Calculated properties

- niobium arsenide (I4<sub>1</sub>md): RPBE elastic modulus C<sub>44</sub> 82.31 GPa, VRH Poisson's ratio 0.269, longitudinal sound velocity v<sub>l</sub> (polycrystalline) 5.884 km/s, transverse acoustic velocity v<sub>T</sub> in polycrystalline form 3.310 km/s, Debye temperature from elastic constants 417.3 K; vs experimental value: Debye temperature = 450 K (Weyl semimetal phase, single crystal, calorimetric, thermal relaxation calorimetry)
- bcc cesium: PBE elastic modulus C<sub>44</sub> 1.35 GPa, VRH Poisson's ratio 0.357; vs experimental value: C44 = 1.5 GPa (bcc, 298 K), Poisson's ratio = 0.295 (bcc, 298 K)
- ordered GaP<sub>0.5</sub>Sb<sub>0.5</sub> (P-4m2): PET-OMat-S (machine-learned potential) elastic modulus C<sub>44</sub> 43.31 GPa
- purple plague (AuAl<sub>2</sub>) (Fm-3m): PBEsol elastic modulus C<sub>44</sub> 53.16 GPa, VRH Poisson's ratio 0.338, longitudinal sound velocity v<sub>l</sub> (polycrystalline) 4.714 km/s, transverse acoustic velocity v<sub>T</sub> in polycrystalline form 2.332 km/s, Debye temperature from elastic constants 297.4 K; vs experimental value: Debye temperature = 192 K (from 197Au recoil-free fraction, Mössbauer recoil-free fraction)
- ZnHgSeTe (R3m): LDA elastic modulus C<sub>44</sub> 17.36 GPa, VRH Poisson's ratio 0.341, longitudinal sound velocity v<sub>l</sub> (polycrystalline) 3.418 km/s, transverse acoustic velocity v<sub>T</sub> in polycrystalline form 1.679 km/s, Debye temperature from elastic constants 185.7 K
- NiPdGe (P3m1): MACE-MPA-0 (machine-learned potential) elastic modulus C<sub>44</sub> 24.47 GPa
- fluorite-type nickel disilicide: PBEsol elastic modulus C<sub>44</sub> 75.66 GPa
- PtNi2RuAl2 (P4mm): PET-OMat-S (machine-learned potential) elastic modulus C<sub>44</sub> 128.6 GPa, VRH Poisson's ratio 0.346, longitudinal sound velocity v<sub>l</sub> (polycrystalline) 5.244 km/s, transverse acoustic velocity v<sub>T</sub> in polycrystalline form 2.547 km/s, Debye temperature from elastic constants 363.1 K
- CdLi<sub>3</sub> (Fm-3m), on the lattice of Li3Au: PBE+D4 elastic modulus C<sub>44</sub> 28.60 GPa, VRH Poisson's ratio 0.363
- CdHgZn2Te4 (P3m1): PET-OMAD-S (machine-learned potential) elastic modulus C<sub>44</sub> 14.59 GPa
- CdAgMg<sub>2</sub> (Fm-3m): PBEsol elastic modulus C<sub>44</sub> 51.30 GPa, VRH Poisson's ratio 0.334
- TaSnSi (P3212): PET-OMat-S (machine-learned potential) elastic modulus C<sub>44</sub> 80.83 GPa, VRH Poisson's ratio 0.276, longitudinal sound velocity v<sub>l</sub> (polycrystalline) 4.827 km/s, transverse acoustic velocity v<sub>T</sub> in polycrystalline form 2.685 km/s, Debye temperature from elastic constants 340.4 K